Calculated properties

| Compound | Symmetry | Case | Functional | Remark | Result | experimental value |
|---|---|---|---|---|---|---|
| TiZr2NbSi4 | Pmmm | - | LDA | doubtful: it includes the strain energy of another functional's geometry | E_form -0.54 eV per atom | - |
| Ti6AlSiC4 | P-6m2 | - | GGA-PBE | - | cell parameter a 3.076 Å; c-axis lattice parameter 18.18 Å; density ρ 4.350 g/cm^3; average nearest-neighbor distance 2.221 Å; d_min(Si–first shell) 2.710 Å; maximum first-shell Si–neighbour separation r_max 2.710 Å | Ti3Si0.5Al0.5C2 (alloy, P63/mmc): density 4.35 g/cm³ (polycrystal, 298 K) |
| ZnGeO2 | P4mm | - | rev-vdW-DF2 | - | electron band mass 0.88 m₀ | - |
| Al4As3Sb | R3m | -2% (0001) biaxial strain | GGA-PBE | - | ΔE vs. the undeformed cell 9.021 meV atom⁻¹; average in-plane stress (σ_xx + σ_yy)/2 (tensile > 0) -2.926 GPa | - |
| ZrVSiN | R3m | - | LDA | - | density ρ 5.931 g/cm^3; average nearest-neighbor distance 2.196 Å; cell parameter a 3.075 Å; c-axis lattice parameter 18.90 Å; ⟨d⟩ from the V site to its 3 NNs 2.001 Å | - |
| Mg10Al3Cd | Cm | - | PET-MAD-S 1.6 (machine-learned potential) | - | K_0 45 GPa | - |
| Co3PtSi4 | R3 | - | PET-OMat-S (machine-learned potential) | - | K_0 206 GPa | - |
| RhPtAl2 | P4/mmm | - | SevenNet-0 (machine-learned potential) | doubtful: it relaxed to a cell whose proportions differ from the given one's by over 8% | K_0 207 GPa | - |
| BaSrHfTiO6 | Pmmm | - | SevenNet-0 (machine-learned potential) | - | K_0 165 GPa | - |
| W2Mo2S3Se5 | P3m1 | -3% biaxial strain in the (0001) plane, other dimensions held | PBE+D3(BJ) | - | hole effective mass (harmonic mean over directions) 1.281 m₀; ΔE vs. the undeformed cell 29.09 meV atom⁻¹; average in-plane stress (σ_xx + σ_yy)/2 (tensile > 0) -8.657 GPa | - |
| CoNi3Si8 | Pmmm | +1.12% shear, axes [001] and [100] | RPBE | doubtful | D(E) averaged from about 0.4 eV below to about 0.4 eV above E_F 0.227 states/eV per atom | - |
| CdHgZnS3 | P3m1 | -2.4% (0001) biaxial strain | SevenNet-0 (machine-learned potential) | - | mean atomic volume 23.7 Å3/atom | - |
| ilmenite-type NiTiO3 | - | -2.4% (0001) biaxial strain | GGA-PBE | - | mean atomic volume 10.0 Å3/atom | unstrained NiTiO3 (R-3): volume 10.08 Å³/atom (diffraction) |
| HfPtSe4 | P2/m | - | HSE | doubtful | calculated minimum vertical band gap 1.199 eV | - |
| Sn | P6_3/mmc | - | GGA-PBEsol | - | Voigt–Reuss–Hill shear modulus 22.24 GPa; Young's modulus (Voigt–Reuss–Hill average) 56.79 GPa; C11 74.31 GPa; C12 29.78 GPa; C13 22.50 GPa; C33 82.78 GPa | Sn (I41/amd): Young's modulus 44.3 GPa (298 K); Sn (β-Sn (white), I41/amd): shear modulus 19.9 GPa |
| In2SeS | P-3m1 | -4.5% (0001) biaxial strain | PBE+D4 | - | lowest ω_opt(Γ) (< 0 if imaginary) 11.10 cm⁻¹ | - |
| GaAlP2 | P3m1 | -3% uniaxial deformation along [11-20] | GFN1-xTB (tight binding) | - | ΔE vs. the undeformed cell 6.778 meV atom⁻¹; uniaxial stress σ (positive in tension) -3.385 GPa | - |
| CrHfN2 | P4/mmm | - | r²SCAN | - | mean atomic volume 10.6 Å3/atom | - |
| MoS2 | - | sheet | HSE06@PBE | doubtful: the step to a band edge, which was taken from another method's bands, may not hold here | calculated minimum vertical band gap 2.467 eV | - |
| Cs2PbO3 | Cmc2_1 | at a pressure of 1 GPa | GGA-PBEsol | - | lowest ω_opt(Γ) (< 0 if imaginary) 43.67 cm⁻¹; direction-averaged optical dielectric constant 4.113; n_∞ (orientational average) 2.028 | - |
| Si2GeSn | P3m1 | -1.5% uniaxial deformation along [11-20] | LDA | - | mean atomic volume 23.3 Å3/atom | - |
| L12 TiZn3 | Pm-3m | on the lattice of VZn3 | GGA-PBEsol | - | D(E) averaged from about 0.2 eV below to about 0.2 eV above E_F 0.721 states/eV per atom; mean Fermi speed 3.778 10⁵ m/s; maximum local spin moment 0.000 μ_B | - |
| cubic SrTiO3 | Pm-3m | +1.5% (111) biaxial strain | GGA-PBEsol | - | lowest ω_opt(Γ) (< 0 if imaginary) -125.7 cm⁻¹; direction-averaged optical dielectric constant 6.405 | unstrained SrTiO3 (Pm-3m): electronic permittivity 5.8 (powder, infrared reflectivity fit) |
| CuI | - | sheet | r²SCAN | - | calculated minimum vertical band gap 2.616 eV | - |